Calculated properties

Q: What does HSE06 give for N substituting for O (site 3 of 6) in CsAuI4O12 (space group C2) (4.17% N)?
A: The lattice constant a is 14.09 Å, the lattice constant b is 6.003 Å, the lattice constant c is 8.424 Å, the mean distance from the doped site to its 2 nearest neighbours is 1.988 Å and the change in volume per atom is 1.107 %.

Q: What does r2SCAN+rVV10 give for monoclinic PbSn₃S₄ (space group Pm, #6)?
A: The lattice constant a is 6.224 Å, the lattice constant b is 4.065 Å and the lattice constant c is 8.328 Å.

Task: estimate the r2SCAN+D3(BJ) result for S substituting for Te (site 1 of 3) in ZrTe3 (space group P21/m) (1 in 24).
Answer: lattice constant a 5.870 Å, lattice constant b 3.909 Å, lattice constant c 10.23 Å, mean distance from the doped site to its 4 nearest neighbours 2.743 Å and change in volume per atom -0.591 %

Task: estimate the r2SCAN result for rhombohedral ordered Sc₀.₃₇₅In₀.₂₅Al₀.₃₇₅N (space group R3m, #160).
Answer: lattice constant a 3.100 Å and lattice constant c 60.74 Å

Task: estimate the HSE06 result for S substituting for Se in wurtzite MgSe (space group P63mc) (4.17% S).
Answer: lattice constant a 4.220 Å, lattice constant c 6.798 Å, mean distance from the doped site to its 4 nearest neighbours 2.477 Å and change in volume per atom -0.631 %

Task: estimate the rev-vdW-DF2 result for FeSeF (space group P3m1).
Answer: lattice constant a 3.164 Å, lattice constant c 5.501 Å, density 5.354 g/cm³, mean distance to the nearest neighbour 2.221 Å and mean distance from Fe to its 3 nearest neighbours 2.123 Å

Task: estimate the r2SCAN result for tetragonal HfZr₄N₄ (space group I4/m, #87).
Answer: lattice constant a 7.180 Å and lattice constant c 4.656 Å

In experiments on CrFeCoGa (F-43m), a = 5.79 Å (polycrystal, 295 K, X-ray diffraction).
Q: What does PBEsol give for CrFeCoGa (space group F-43m)?
A: The lattice constant a is 5.632 Å, the density is 8.793 g/cm³, the mean distance to the nearest neighbour is 2.439 Å and the shortest distance between two atoms is 2.439 Å.

Task: estimate the PBEsol result for N substituting for O (next to 4 Gd) in Gd6MoO12 (space group R-3) (8.33% N) (remark: doubtful).
Answer: lattice constant a 9.798 Å, lattice constant c 9.419 Å, mean distance from the doped site to its 4 nearest neighbours 2.276 Å and change in volume per atom 0.010 %

Task: estimate the r2SCAN result for an Al-on-Sn substitution (Al(Sn)) (site 1 of 2) in trigonal Pb₃Sn₃S₂Se₄ (space group P-3m1, #164) (sublattice concentration 1/12).
Answer: lattice constant a 4.262 Å, lattice constant c 20.80 Å, mean distance from the doped site to its 6 nearest neighbours 2.645 Å and change in volume per atom -0.706 %

Task: estimate the HSE06 result for a S-on-O substitution (S(O)) (next to 1 W) in wolframite-type MgWO₄ (space group P2/c, #13) (sublattice concentration 1/16).
Answer: lattice constant a 4.878 Å, lattice constant b 6.068 Å, lattice constant c 4.895 Å, mean distance from the doped site to its nearest neighbour 2.164 Å and change in volume per atom 9.792 %

Q: What does HSE06 give for SrRhO6At (space group P312)?
A: The lattice constant a is 5.296 Å, the lattice constant c is 5.428 Å, the density is 6.253 g/cm³, the mean distance to the nearest neighbour is 2.063 Å and the shortest distance between two atoms is 2.003 Å.

Task: estimate the PBEsol result for W substituting for V in GdVO4 (space group I41/amd) (25% W).
Answer: lattice constant a 7.220 Å, lattice constant c 6.387 Å, mean distance from the doped site to its 4 nearest neighbours 1.797 Å and change in volume per atom 2.243 %

Q: What does r2SCAN give for orthorhombic Sc₅Pd₂As (space group Fmmm, #69)?
A: The lattice constant a is 9.708 Å, the lattice constant b is 9.708 Å and the lattice constant c is 13.56 Å.

Q: What does r2SCAN give for a Ge-on-In substitution (Ge(In)) in cubic La₆In₂NF (space group Fm-3m, #225) (sublattice concentration 1/8)?
A: The lattice constant a is 10.23 Å, the mean distance from the doped site to its 12 nearest neighbours is 3.559 Å and the change in volume per atom is -1.025 %.

Q: What does r2SCAN give for monoclinic In₄SnO₈ (space group C2/m, #12)?
A: The lattice constant a is 13.20 Å, the lattice constant b is 3.344 Å and the lattice constant c is 10.37 Å.